(110) MgHN surface [Ama2], d<sub>slab</sub> = 3.5 Å by HSE => ionization potential (IP) 5.2 eV
(010) Lu<sub>2</sub>S<sub>2</sub>Te surface [Immm], d<sub>slab</sub> = 5.2 Å by LDA => ionization potential (IP) 5.9 eV
In<sub>3</sub>SeF<sub>7</sub>, 2D slab by r²SCAN (remark: doubtful) => ionization potential (IP) 7.9 eV
(010) Ge<sub>5</sub>S<sub>2</sub>Se<sub>2</sub>Te surface [Cm], d<sub>slab</sub> = 5.9 Å by HISS+SOC => ionization potential (IP) 5.0 eV
(001) IrCs<sub>2</sub>OCl<sub>5</sub> surface [Cmcm], d<sub>slab</sub> = 12.9 Å by r²SCAN => ionization potential (IP) 6.5 eV
MgI<sub>2</sub> [R-3m], 2D slab, number of layers: 1 by HSE06+D3 => ionization potential (IP) 7.1 eV
Sb4Se3Te3, sheet by r²SCAN (remark: doubtful) => ionization potential (IP) 5.3 eV
(100) PbFCl-type NdSF surface, d<sub>slab</sub> = 3.9 Å by GGA-PBEsol => ionization potential (IP) 5.4 eV
LiSnAs [R-3m], (10-11) surface, 14.4 Å film by GAM => ionization potential (IP) 3.5 eV
(010) ordered K<sub>0.5</sub>Na<sub>0.5</sub>C surface [Pnma], d<sub>slab</sub> = 5.4 Å by r²SCAN => ionization potential (IP) 4.3 eV
InS [R-3m], sheet, 2 layers by OFR2 => ionization potential (IP) 6.0 eV
(010) Sc<sub>2</sub>Te<sub>3</sub> surface [Immm], d<sub>slab</sub> = 11.5 Å by vdW-DF-cx => ionization potential (IP) 5.1 eV
(110) cubic K<sub>2</sub>CsSb surface, d<sub>slab</sub> = 9.1 Å by r²SCAN => ionization potential (IP) 2.7 eV; vs experimental value: K2CsSb (Fm-3m): ionisation energy = 2.1 eV (film)
(010) HgCd<sub>4</sub>SeTe<sub>4</sub> surface [Imm2], d<sub>slab</sub> = 11.4 Å by HSE12 => ionization potential (IP) 5.9 eV
(001) Al<sub>2</sub>O<sub>3</sub> surface [P2<sub>1</sub>/c], d<sub>slab</sub> = 5.0 Å by GGA-PBEsol => ionization potential (IP) 6.9 eV
AlInS<sub>3</sub> [C2/m], 2D slab, 2-layer by LDA => ionization potential (IP) 6.7 eV
(010) AuK<sub>5</sub>Cl<sub>4</sub> surface [C2/m], d<sub>slab</sub> = 8.9 Å by HSE12s+SOC => ionization potential (IP) 5.0 eV
(110) ZnCN<sub>2</sub> surface [I-42d], d<sub>slab</sub> = 12.4 Å by r²SCAN => ionization potential (IP) 6.3 eV
Al<sub>2</sub>InNAs<sub>2</sub>, film, in (11-20) orientation,, around 8 Å in thickness, indices relative to the ordered structure's axes, outermost As exchanged for P by PBEsol+D3(BJ)-ATM+SOC => ionization potential (IP) 5.4 eV
Bi<sub>2</sub>BaF<sub>12</sub> [P-1], 2D slab, number of layers: 1 by PBEsol+D3(BJ) => ionization potential (IP) 10.3 eV
(100) Sn<sub>2</sub>BeMgAs<sub>4</sub> surface [I-4], d<sub>slab</sub> = 8.7 Å by GGA-PBEsol => ionization potential (IP) 4.5 eV
(100) Cd<sub>4</sub>PbTe<sub>5</sub> surface [Imm2], d<sub>slab</sub> = 4.6 Å by LDA => ionization potential (IP) 5.7 eV
Cd3S2Te [P3m1], (11-20) surface, 6.4 Å film by GGA-PBEsol => ionization potential (IP) 5.6 eV
(11-20) ScSH surface [P-6m2], d<sub>slab</sub> = 8.7 Å by r²SCAN => ionization potential (IP) 5.4 eV